| Crystal | Symmetry | System | Theory | Remark | Mean atomic volume [Å³/atom] | experiment |
|---|---|---|---|---|---|---|
| triclinic MgCdZn2O4 | P1, no. 1 | - | r²SCAN | - | 13 | - |
| tetragonal Sr2ZnN2 | I4/mmm, no. 139 | +2% biaxial strain in the (100) plane | PBEsol | - | 19 | unstrained Sr2ZnN2 (I4/mmm): volume = 19.24 Å³/atom (diffraction) |
| spinel magnesium scandium sulfide | - | started as Fd-3m | LDA | - | 21 | volume = 21.43 Å³/atom (diffraction) |
| tetragonal PbNaO2 | P4/mmm, no. 123 | - | rSCAN | - | 14 | - |
| Gd2Au2GaBi | P-6m2 | - | PBEsol | - | 23 | - |
| trigonal Na4PNF2 | P3m1, no. 156 | at 6 GPa | PBE | - | 14 | - |
| tetragonal CaSnO2 | P4mm, no. 99 | - | PBEsol+D3(BJ) | doubtful: it relaxed to a cell whose proportions differ from the given one's by over 8% | 16 | - |
| rhombohedral ZnNi3O4 | R-3m, no. 166 | -2% biaxial strain in the (0001) plane | rigid-ion Morse (force field) | - | 9 | - |
| PdNiGe2 | Pmn21 | - | PBEsol | - | 15 | - |
| Ti4S7Te | Pm | +1% biaxial strain in the (001) plane | PBE+D3(BJ) | - | 20 | - |
| YFeGa | Pnma | - | PBE | - | 19 | - |
| Pt2GeSi | Pmn21 | +2% biaxial strain in the (010) plane | SevenNet-l3i5 (machine-learned potential) | - | 16 | - |
| hexagonal BN (boron nitride) | P6_3/mmc, no. 194 | - | optB88-vdW | - | 9 | volume = 9.04 Å³/atom (diffraction) |
| monoclinic La2Lu2N3F3 | Pm, no. 6 | -2% biaxial strain in the (001) plane | r²SCAN | - | 15 | - |
| tetragonal LiScO2 (lithium scandate) | P4_12_12, no. 92 | - | RPBE | - | 14 | - |
| orthorhombic InB7N8 | Amm2, no. 38 | - | rev-vdW-DF2 | - | 10 | - |
| monoclinic ordered Sc0.875In0.125N | P2/m, no. 10 | at 12 GPa | PBE | - | 11 | - |
| rock-salt ZrN | Fm-3m | +1.5% uniaxial strain along [001] | optB88-vdW | - | 12 | unstrained ZrN (Fm-3m): volume = 11.99 Å³/atom (diffraction) |
| hexagonal TlIn2 | P6/mmm, no. 191 | - | MACE-MPA-0 (machine-learned potential) | - | 29 | - |
| orthorhombic HfVO4 | Cmmm, no. 65 | +3% biaxial strain in the (001) plane | CHGNet 0.3.0 (machine-learned potential) | - | 12 | - |
| rhombohedral Ti2NO | R-3m, no. 166 | - | SevenNet-0 (machine-learned potential) | - | 10 | - |
| orthorhombic BAs (boron arsenide) | Fmm2, no. 42 | - | LDA | - | 18 | BAs (F-43m): volume = 13.63 Å³/atom (diffraction) |
| trigonal InGaAlP3 | P3m1, no. 156 | -1% biaxial strain in the (0001) plane | PET-OMAD-S+D3(BJ) (machine-learned potential) | - | 21 | - |
| orthorhombic ordered Zr0.75Ti0.25S2 | Amm2, no. 38 | - | optB88-vdW | - | 20 | - |
| Hg-1223 (HgBa2Ca2Cu3O8) | - | - | PBEsol | - | 15 | - |
| NbMoN2 | P-3m1 | +2% biaxial strain in the (11-20) plane | PBEsol | - | 10 | - |
| orthorhombic MnNF | Pmn2_1, no. 31 | +1% uniaxial strain along [001] | PBEsol | - | 11 | - |
| rock-salt lithium hydride | - | - | PBEsol | - | 8 | volume = 8.16 Å³/atom (diffraction) |
| tetragonal Sr2RuSnO6 | I4/m, no. 87 | +1.2% uniaxial strain along [100] | PBE | not the ground state | 13 | - |
| orthorhombic BiF3 (bismuth trifluoride) | Pnma, no. 62 | -1% biaxial strain in the (001) plane | PET-OMAD-S+D3(BJ) (machine-learned potential) | - | 13 | unstrained BiF3 (Fm-3m): volume = 12.10 Å³/atom (295 K, diffraction) |
| trigonal SbBP2 | P3m1, no. 156 | - | PET-MAD-S 1.6 (machine-learned potential) | - | 18 | - |
| cubic PtS2 (platinum disulfide) | Pa-3, no. 205 | - | rVV10 | - | 18 | PtS2 (P-3m1): volume = 18.26 Å³/atom (diffraction) |